First-principles data

When Gd$_{5}$Zn$_{2}$As$_{3}$O$_{5}$ in P3m1 is calculated with LAK, the volume is 18 Å³/atom. We ran DFT-r2SCAN on Li3LaSb2 in P-3m1 and found that its formation energy is -1.0 eV/atom. When a (100)-oriented surface of CaC$_{2}$ (calcium carbide) in Pa$\bar{3}$ is calculated with DFT-r2SCAN, the surface energy is 0.4 J/m2. Measurements on GeS2 (P21/c) find a formation enthalpy of -125 kJ/mol (at 298 K, by fluorine bomb calorimetry). We ran rev-vdW-DF2 on 1T-germanium disulfide in P$\bar{3}$m1 and found that its formation energy is -0.3 eV/atom. We ran DFT-r2SCAN on RbTe$_{2}$O$_{6}$ in R$\bar{3}$m and found that its shear modulus is 72 GPa and its Young's modulus is 178 GPa. When MgGeO3 (phase not stated) is measured, the formation enthalpy is -1208.3 kJ/mol (298 K). When ilmenite-type MgGeO3 in R-3 is calculated with DFT-HSE06, the formation energy is -2.2 eV/atom. When ReRuOs in P2$_{1}$/m is calculated with DFT-r2SCAN, the shear modulus is 238 GPa and the Young's modulus is 592 GPa. We ran DFT-HSE06 on Be$_{2}$PN$_{3}$ in Cmc2$_{1}$ and found that its formation energy is -1.1 eV/atom. We ran r2SCAN+rVV10 on CrB-type strontium monogermanide and found that its density is 4.69 g/cm³, its energy above competing phases is -48 meV/atom, its cohesive energy is 3.74 eV/atom and its states at Fermi level is 0.27 per eV per atom. In the lab, ZnSnP2 (I-42d) shows a formation enthalpy of -86.6 kJ/mol. We ran r2SCAN+rVV10 on ZnSnP$_{2}$ (zinc tin phosphide) in Pmc2$_{1}$ and found that its formation energy is -0.3 eV/atom. When Cu3Ti-type Cu$_{3}$Sn is calculated with DFT-r2SCAN, the magnetic moment is 0.0 μB/atom. We ran phonons at Γ and the response to a field (r2SCAN+rVV10) on HgMo$_{3}$S$_{6}$ in P6$_{3}$22 (temperature: 900, bands: hse06, carriers: holes, doping: 19) and found that its static permittivity, as AMSET was given it is 9.3 and its polar phonon's effective energy is 13 meV. We ran DFT-r2SCAN on NaHf$_{4}$TiCo$_{5}$Sb$_{4}$Te$_{2}$ in P3m1 and found that its density is 9.06 g/cm³ and its cohesive energy is 4.80 eV/atom. Experiment gives Zn3As2 (phase not stated) a density of 5.53 g/cm³ (300 K). We ran r2SCAN+rVV10 on Zn$_{3}$As$_{2}$ (zinc arsenide) in I4$_{1}$/acd and found that its density is 5.76 g/cm³, its energy above competing phases is -45 meV/atom and its cohesive energy is 2.43 eV/atom. We ran r2SCAN+rVV10 on a (111)-oriented surface of CsTlBr$_{3}$ in Fm$\bar{3}$m and found that its ionization potential is 5.0 eV. We ran r2SCAN+D4 with the gap of HSE06, with independent particles on CdZrTe$_{2}$I$_{2}$ in P$\bar{3}$m1 (gap: HSE06, wavelength: 193, period: 100, width: 30, height: 150) and found that its film's refractive index n at 193 nm is 2.10 and its film's extinction coefficient k at 193 nm is 1.54.